Calculated properties

When MgAg (Pm-3m) is measured, the C44 is 47.55 GPa (single crystal, 300 K, ultrasonic pulse-echo). We ran PW91 on B2 MgAg [#221] and found that its elastic constant C<sub>44</sub> is 48.17 GPa.
We ran Tersoff (force field) on ordered Ge<sub>0.7</sub>Si<sub>0.3</sub> [#160] and found that its shear modulus (VRH average) is 56.99 GPa, its VRH-averaged elastic modulus E is 138.8 GPa, its elastic constant C<sub>11</sub> is 164.8 GPa, its elastic constant C<sub>12</sub> is 45.16 GPa, its elastic constant C<sub>13</sub> is 36.60 GPa and its elastic constant C<sub>33</sub> is 171.1 GPa.
When ordered W<sub>0.25</sub>Mo<sub>0.75</sub>S<sub>2</sub> [#25] is calculated with rev-vdW-DF2, the volume per atom is 18.0 Å³ per atom.
When ordered PbGe<sub>2.5</sub>Si<sub>2.5</sub> [#156] is calculated with r2SCAN, the lattice constant a is 4.088 angstrom, the lattice parameter c is 20.10 angstrom, the theoretical density is 5.239 g cm⁻³, the average nearest-neighbour interatomic distance is 2.433 angstrom, the d<sub>min</sub>(Si–first shell) is 2.390 angstrom and the largest Si–ligand distance in the first coordination shell is 2.582 angstrom.
We ran PBEsol on Zr2TaCo3 [Cm] and found that its theoretical band gap is 0.00 eV.
In the lab, PdFe (CuAu type, P4/mmm) shows an ordered moment of 2.9 μB (for Fe, ordered state). We ran PBEsol on PdFe [#221] (remark: not the ground state) and found that its DOS within ~0.2 eV of E<sub>F</sub> is 1.497 states/eV per atom, its ⟨v<sub>F</sub>⟩ is 2.673 10⁵ m/s, its spin polarisation near the Fermi level is -84.60 % and its largest local magnetic moment (spin contribution) is 3.083 μ_B.
When NbW2 [Fmmm] is calculated with r2SCAN, the volume per atom is 16.4 Å³ per atom.
We ran EAM (force field) on FeCo2Ni [P-6m2] and found that its shear modulus (VRH average) is 56.62 GPa, its VRH-averaged elastic modulus E is 152.5 GPa, its elastic constant C<sub>11</sub> is 247.0 GPa, its elastic constant C<sub>12</sub> is 157.4 GPa, its elastic constant C<sub>13</sub> is 94.00 GPa and its elastic constant C<sub>33</sub> is 306.1 GPa.
When 2H-tin disulfide (biaxially strained by -0.8% in the (0001) plane) is calculated with PBE+D3(BJ), the m<sub>e</sub>* is 0.39 m₀.
We ran PBEsol on Ga<sub>2</sub>AlP<sub>3</sub> [#119] and found that its polycrystalline shear wave velocity is 3.773 km/s and its Θ<sub>D</sub> (elastic) is 455.6 K.
We ran HSE06@PBE on ordered K<sub>0.5</sub>Li<sub>0.5</sub>HO [#6] (biaxially strained by -3% in the (100) plane, cell otherwise fixed) and found that its theoretical band gap is 4.85 eV.
When monoclinic In3TeSeS [Cm] ((100) plane strained biaxially by +2%) is calculated with PBE+D3(BJ), the m<sub>e</sub>* is 0.11 m₀.
We ran PBEsol on Heusler LiPd2Ge [Fm-3m] and found that its volume per atom is 13.5 Å³ per atom.
We ran PBEsol+SOC on rock-salt indium nitride (remark: doubtful) and found that its DOS within ~0.2 eV of E<sub>F</sub> is 0.018 states/eV per atom.
When In2Ga3As5 [R3m] is calculated with AM05, the formation energy from the elements is -0.25 eV/atom.
When AlSb (F-43m) is measured, the volume is 28.86 Å³/atom (diffraction). When wurtzite AlSb [P63mc] is calculated with PBEsol, the volume per atom is 29.3 Å³ per atom.